rhombohedral Li$_2$NbTaO$_6$ (space group R3, No. 146); PBE0@PBE; computed bandgap 6.70 eV
rhombohedral InGaO$_3$ (space group R3c, No. 161), +1.6% biaxial strain in the (11-20) plane; PET-MAD-S 1.6 (machine-learned potential); average volume per atom 11.2 A^3/atom [lab value: unstrained InGaO3 (P63/mmc): volume 11.42 Å³/atom (diffraction)]
orthorhombic Cd$_4$HgS$_5$ (space group Imm2, No. 44); PET-MAD-S 1.6+D3(BJ) (machine-learned potential); lowest optical phonon frequency at Γ (imaginary shown as negative) 21.34 1/cm
TaMoS2Te2 (space group P3m1), +2.4% biaxial strain in the (0001) plane, other dimensions held; PBE+D3(BJ); D(E) averaged from about 0.2 eV below to about 0.2 eV above E$_F$ 0.550 states/eV per atom; strain energy E$_s$ 13.58 meV atom⁻¹; ⟨σ$_∥$⟩ (tension positive) 4.395 GPa
Sn2S3Se (space group P3m1); r2SCAN+D3(BJ); average volume per atom 23.7 A^3/atom
tetragonal Mg$_2$SnSiN$_4$ (space group I$\bar{4}$, No. 82), +4.5% biaxial strain in the (001) plane; PBE+D3; computed lowest direct bandgap 2.428 eV
WMoTe$_4$, nanosheet, +0.5% biaxial strain in its plane; HSE06@PBE; E$_{vac}$ − E$_{CBM}$ 3.28 eV
hexagonal YLuSc$_2$O$_6$ (space group P$\bar{6}$m2, No. 187); SevenNet-0 (machine-learned potential); E$_f$ -3.59 eV atom⁻¹